When BaNi2Ge2O7 (I4/mmm) is calculated with HSE06 (remark: not the ground state), the atomic volume is 10.7 Å³/atom. When the cadmium zinc selenide CdZnSe2 (Pmc21) is calculated with MACE-MPA-0 (machine-learned potential), the atomic volume is 26.8 Å³/atom. We ran AM05 on intermetallic VPd (Pmma) (-0.75% [100] uniaxial strain) and found that its atomic volume is 13.5 Å³/atom. When Ag2Pd2Ni (P2/m) is calculated with EAM (force field), the atomic volume is 15.0 Å³/atom. We ran AM05 on zinc-blende InN ((001) plane strained biaxially by -0.8%) and found that its atomic volume is 15.9 Å³/atom. As measured, unstrained InN (P63mc) has a volume of 15.39 Å³/atom (diffraction). When Sb2OSeS (P1) is calculated with MS1 (remark: doubtful: the cells may differ in a second way, such as a distortion that only some of them made, so their differences needn't come from the stated change), the atomic volume is 25.2 Å³/atom. We ran LDA on the titanium tin sulfide TiSnS4 (I-4) and found that its atomic volume is 23.7 Å³/atom. When intermetallic MoPt (Pmma) ((010) plane strained biaxially by -0.8%) is calculated with HSE06, the atomic volume is 14.7 Å³/atom. We ran PBEsol on the silver zinc gallium selenide AgZn2GaSe4 (I-42m) (-1.2% [110] uniaxial strain) and found that its atomic volume is 23.2 Å³/atom. We ran r2SCAN+rVV10 on ZrMoSe3Te (P3m1) ((0001) plane strained biaxially by +1%) and found that its atomic volume is 24.4 Å³/atom. We ran r2SCAN on intermetallic Mg2Pd2Ga (Immm) and found that its atomic volume is 17.3 Å³/atom. When the cadmium zinc selenide CdZn4Se5 (R3m) ((0001) plane strained biaxially by -1.5%) is calculated with vdW-DF2, the atomic volume is 26.7 Å³/atom.